Computed values

Compound; Symmetry; System; Method; Calculated band gap [eV]; measured
orthorhombic Na2CdTe2; Ibam, No. 72; -; hybrid DFT (HSE06); 2.23; -
witherite (barium carbonate); Pnma, No. 62; -; an optimally tuned hybrid with spin-orbit coupling; 8.17; -
orthorhombic barium bismuth niobate; Cmc2_1, No. 36; -; hybrid DFT (HSE06); 3.61; BaBi2Nb2O9 (I4/mmm): band gap 3.3 eV (powder, UV-visible absorption edge)
triclinic Ni13Pt2; P-1, No. 2; -; DFT (r2SCAN); 0.00; -
hexagonal ordered InSe0.75S0.25; P6_3/mmc, No. 194; -; DD-RSH-CAM with spin-orbit coupling; 1.68; -
Zn2In2O5; R3m; -; hybrid DFT (HSE06); 2.47; Zn2In2O5 (phase not stated): band gap 2.9 eV (3.6e+20 carriers per cm³)
BaCa7Nb16O32; Cm; -; r²SCANh; 2.00; -
K2NiF4-type barium orthostannate; -; -; DD-r²SCANH with spin-orbit coupling; 5.53; -
tetragonal SrLa5Te8; I-4, No. 82; -; r²SCAN+rVV10; 0.00; -
orthorhombic Ba3IrO5; Immm, No. 71; -; DFT (r2SCAN); 0.00; -
triclinic Sc4Nb4(TeO4)(PO4)8(SO4)3; P1, No. 1; -; an optimally tuned hybrid with spin-orbit coupling; 5.58; -
rhombohedral YZn8Ti7F48; R-3, No. 148; -; DFT (r2SCAN); 0.00; -
Ag2Nb4O11; Cc; -; an optimally tuned hybrid with spin-orbit coupling; 4.90; Ag2Nb4O11 (R3c): band gap 3.1 eV
Ga7AlAs8; F-43m; -; hybrid DFT (HSE06); 1.55; -
tetragonal BiZn8Ga15Ge8N32; I-4, No. 82; start: r²SCAN; GW (G0W0 from r²SCAN); 1.67; -
orthorhombic CdBeTe2; Pna2_1, No. 33; -; hybrid DFT (HSE06); 2.70; -